Calculated properties

Crystal & Space group & Case & measured & Method & Remark & Cell volume per atom [Å³/atom] \\
\hline
Al2Cu & No. 12 & biaxial ε∥ = -1%, (001) plane & unstrained Al2Cu (I4/mcm): volume = 14.96 Å³/atom (diffraction) & DFT (r2SCAN) & - & 14.0 \\
Ti2WMoSi4 & No. 6 & biaxial ε∥ = +3%, (001) plane & - & DFT (PBE) & - & 15.1 \\
MoSiC2 & P3m1 & - & - & DFT (PBEsol) & - & 11.4 \\
In2TeSe & No. 160 & - & - & CHGNet 0.3.0+D3(BJ) (machine-learned potential) & doubtful: it relaxed to a cell whose proportions differ from the given one's by over 8% & 31.9 \\
Sr2LuVO6 & No. 225 & - & - & PBE+U & - & 13.3 \\
Ca3In2As4 & Pnnm & +1.5% biaxial strain in the (010) plane & - & DFT (PBEsol) & - & 25.6 \\
Al2S3 & No. 9 & - & - & DFT (PBEsol) & - & 21.3 \\
CoNiAl4 & No. 166 & - & - & PET-OMat-S (machine-learned potential) & - & 15.2 \\
MgNi3O4 & R-3m & at 1.5 GPa & - & DFT (PBEsol) & - & 8.8 \\
Ga4Al3P7 & No. 160 & biaxial ε∥ = -1%, (0001) plane & - & DFT (PBE) & - & 20.5 \\
Mn3O4 & I41/amd & - & volume = 11.21 Å³/atom (diffraction) & DFT (PBE) & not the ground state & 11.7 \\
Cd3ZnS2Se2 & No. 6 & - & - & DFT (PBE) & - & 26.3 \\
Rb5PI2 & No. 123 & at 2 GPa & - & PET-OMAD-S+D3(BJ) (machine-learned potential) & - & 42.5 \\
Ag & - & - & volume = 16.87 Å³/atom (diffraction) & DFT (PBE) & - & 17.8 \\
Pb2TiSnO6 & No. 25 & - & - & MACE-MPA-0 (machine-learned potential) & - & 13.7 \\
Sc4InBN6 & No. 156 & - & - & DFT (r2SCAN) & - & 13.4 \\